{"formula": "hafnium niobium aluminum carbide HfNbAlC", "sg": "P-3m1", "xc": "r2SCAN+SOC", "calculated Eg [eV]": 0.00}
{"formula": "In4GaNAs4", "sg": "I4mm", "xc": "DFT-r2SCAN", "remark": "doubtful: it includes the strain energy of another functional's geometry", "formation energy per atom [eV per atom]": 0.05}
{"formula": "scandium indium aluminum nitride ScInAlN3", "sg": "P3m1", "case": "ε_[1-100] = -4.5%, uniaxial", "xc": "DFT (LDA)", "avg. transverse strain εT [%]": 1.175}
{"formula": "MoS2", "case": "sheet, -0.5% uniaxial strain along a shortest lattice vector", "xc": "DFT (LDA)", "remark": "without LO-TO splitting", "maximum zone-center phonon frequency (no LO-TO splitting) [1/cm]": 479}
{"formula": "titanium tungsten oxide TiWO5", "sg": "I4mm", "case": "at the lattice parameters of ZrWO5", "xc": "optB88-vdW", "calculated Eg [eV]": 0.55}
{"formula": "CsBa2AsBr2", "sg": "P-6m2", "xc": "PET-OMAD-S+D3(BJ) (machine-learned potential)", "lowest zone-centre optic mode frequency (negative when imaginary) [1/cm]": 40.83}
{"formula": "hexagonal BN", "case": "ε_[0001] = -0.8%, uniaxial", "xc": "PBE0@PBE", "calculated Eg [eV]": 5.44, "expt.": "unstrained BN (hexagonal, P63/mmc): band gap = 6.0 eV"}
{"formula": "cubic SrHfO3", "sg": "Pm-3m", "xc": "DFT-PBEsol", "electron effective mass [mₑ]": 0.46}
{"formula": "bismuth iron aluminum oxide BiFe2AlO6", "sg": "R3", "case": "(0001) biaxial strain, ε∥ = -4.5%, ε⊥ = 0", "xc": "DFT-PBE", "remark": "doubtful", "electron effective mass [mₑ]": 1.90}
{"formula": "marcasite-type RuSb2", "sg": "Pnnm", "xc": "DFT-r2SCAN", "remark": "doubtful: the gap is so narrow that the bands may be crossed or inverted", "calculated Eg [eV]": 0.14, "expt.": "band gap = 0.29 eV (marcasite, single crystal, electrical resistivity)"}
{"formula": "L11 CoPt", "sg": "R-3m", "case": "ferromagnetic", "xc": "r2SCAN+rVV10", "formation energy per atom [eV per atom]": -0.06, "expt.": "CoPt (P4/mmm): formation enthalpy = -25 kJ/mol, or -0.13 eV/atom (thermochemical compilation)"}
{"formula": "LiCr2InF8", "sg": "I422", "case": "+2.4% biaxial strain in the (001) plane", "xc": "DFT-PBE", "magnetization M [μ_B/atom]": 0.67}
{"formula": "C3Ge3Si5Zr", "sg": "P3m1", "xc": "SevenNet-0 (machine-learned potential)", "formation energy per atom [eV per atom]": 0.09}
{"formula": "fluorite-type CoSi2", "xc": "rSCAN", "density of states N(E) averaged over approximately EF ± 0.2 eV [states/eV per atom]": 0.321, "average Fermi velocity [10⁵ m/s]": 7.907}
{"formula": "lithium hafnium molybdenum oxide Li2HfMoO4", "sg": "P-6m2", "xc": "SevenNet-l3i5 (machine-learned potential)", "average volume per atom [A^3/atom]": 10.3}
{"formula": "BaPbTi2O6", "sg": "Pmm2", "case": "+3% biaxial strain in the (001) plane", "xc": "DFT-PBEsol", "lattice parameter a [Å]": 4.051, "lattice parameter b [Å]": 8.086, "cell parameter along the c axis [Å]": 3.948, "calculated density [g/cc]": 6.887, "mean nearest-neighbor separation [Å]": 2.073, "d_min(Ba–first shell) [Å]": 2.791}
{"formula": "MnFe2 intermetallic", "sg": "C2/m", "case": "ε_[001] = -1.2%, uniaxial", "xc": "DFT-PBEsol", "average volume per atom [A^3/atom]": 10.4}
{"formula": "ordered W0.5Mo0.5S2", "sg": "P-3m1", "xc": "GFN1-xTB (tight binding)", "average volume per atom [A^3/atom]": 17.3}
{"formula": "potassium zinc phosphide K4ZnP2", "sg": "R-3m", "case": "sheared by +4.5% between the [0001] and [1-100] axes", "xc": "DFT-r2SCAN", "remark": "doubtful", "mh* (harmonic average over directions) [mₑ]": 2.677}
{"formula": "buetschliite-type K2MnO6Se2", "xc": "DFT-r2SCAN", "largest single-site spin moment (m_max) [μB]": 4.570}
{"formula": "WPO5", "sg": "P4/nmm", "xc": "MACE-MPA-0 (machine-learned potential)", "polycrystalline shear modulus in the Voigt-Reuss-Hill approximation [GPa]": 52.41, "VRH-averaged elastic modulus E [GPa]": 135.4, "polycrystalline Poisson's ratio ν (Hill average)": 0.291, "longitudinal sound velocity vl (polycrystalline) [km/s]": 5.556, "aggregate shear-wave velocity VS [km/s]": 3.014, "Debye temperature ΘD from the average sound velocity [K]": 435.8}
{"formula": "molybdenum telluride MoTe2", "case": "sheet, biaxial strain ε∥ = +1.5%", "xc": "PW91", "calculated Eg [eV]": 0.95}
{"formula": "Cd4Se3S", "sg": "Pm-3m", "case": "on the lattice of Sn4Se3S", "xc": "DFT-PBEsol", "calculated Eg [eV]": 0.00}
{"formula": "CuCo2O3", "sg": "I4/mmm", "xc": "DFT-PBE", "remark": "not the ground state", "magnetization M [μ_B/atom]": 0.95}